Calculations on Bi2CrRhO6 [#146] with r2SCAN+U yield a theoretical band gap of 1.29 eV.

Calculations on KAsS2 [#148] with HSE06 yield a theoretical band gap of 2.61 eV.

Calculations on Rb6PdGe4Cl24 [#8] with HSE06 yield a theoretical band gap of 2.63 eV.

With TASK, we obtain for ZrOsTe [#216] a theoretical band gap of 0.62 eV.

With GW (G0W0 from r2SCAN), we obtain for Cs2Hg2ZnSnSb4 [#21] (start: r²SCAN) a theoretical band gap of 0.83 eV.

Calculations on CdGa30P30S [#146] with r2SCANh yield a theoretical band gap of 2.32 eV.

Calculations on LaBiAl2O6 [R3] with HSE06 yield a theoretical band gap of 4.61 eV.

With r2SCAN, we obtain for Li6Pd5As [#189] a theoretical band gap of 0.00 eV.

Calculations on MgIrSbS3 [P21] with r2SCAN+rVV10 yield a theoretical band gap of 1.33 eV.

With DD-r2SCANH with spin-orbit coupling, we obtain for ScSbO4 [P21212] a theoretical band gap of 5.03 eV.

With HSE06, we obtain for Na4MgAlAs3 [#14] a theoretical band gap of 1.81 eV.

With TASK, we obtain for GaAlGeSiAs2 [P63mc] a theoretical band gap of 1.74 eV.

Calculations on ordered W0.5Mo0.5S2 [#51] with r2SCAN+D4 yield a theoretical band gap of 1.03 eV. In experiments on W0.5Mo0.5S2 (alloy, P63/mmc), the band gap is 1.4 eV (photoluminescence at ambient conditions).

With rev-vdW-DF2, we obtain for ZrSiSe [#129] a theoretical band gap of 0.00 eV.

With r2SCAN, we obtain for NiPt7Si4 [P-42m] a theoretical band gap of 0.00 eV.

With HSE06, we obtain for Zn2AlPN4 [#31] a theoretical band gap of 4.21 eV.

Calculations on AlN [#225] with GW (G0W0 from r2SCAN) yield a theoretical band gap of 6.92 eV. Measurements on AlN (hexagonal) find a band gap of 6.2 eV (300 K, direct).

Calculations on ZrSe2 [#227] with HSE06 yield a theoretical band gap of 0.57 eV. In experiments on ZrSe2 (P-3m1), the band gap is 1.18 eV.

Calculations on HgGe5Si2SbAs [Imm2] with r2SCAN yield a theoretical band gap of 0.00 eV.

Calculations on CsMgAlP2 [#66] with HSE06 yield a theoretical band gap of 2.28 eV.

Calculations on Sr2Cu(PO4)2 [#12] with r2SCAN+U yield a theoretical band gap of 2.48 eV.

Calculations on TiSn2O4 [#135] with HSE06 yield a theoretical band gap of 1.99 eV. As measured, it has an optical gap of 1.5 eV (roughly, the onset of the photovoltage, at an unstated temperature, by surface photovoltage spectroscopy, on a powder).

With HSE06, we obtain for NH4AlGeO4 [#82] a theoretical band gap of 6.00 eV.

With HSEsol, we obtain for TeO2 [Fdd2] a theoretical band gap of 4.48 eV. As measured, TeO2 (α, P41212) has an optical gap of 3.75 eV.

Calculations on LiTiPtIn [#216] with HSE06 yield a theoretical band gap of 1.36 eV.

With HSE06, we obtain for GaGe4As [P3m1] a theoretical band gap of 0.90 eV.

With r2SCANh, we obtain for cubic PbHfO3 [#221] a theoretical band gap of 3.55 eV. Experimentally, PbHfO3 (perovskite, Pbam) has a band gap of 3.4 eV (optical measurement).

With HSE06, we obtain for RuAsSe [#7] a theoretical band gap of 1.63 eV.

Calculations on Mg4Si6O6N6Te [#215] with HSE06 yield a theoretical band gap of 4.43 eV.

With HSE06 with spin-orbit coupling, we obtain for CSe2 [I-42d] a theoretical band gap of 1.29 eV.

Calculations on MoO3 [Ama2] with HSE06 yield a theoretical band gap of 2.77 eV. Experimentally, MoO3 (orthorhombic alpha-MoO3, Pnma) has a band gap of 3.2 eV.

Calculations on Cs4CdTe3 [#198] with HSE06 yield a theoretical band gap of 2.81 eV.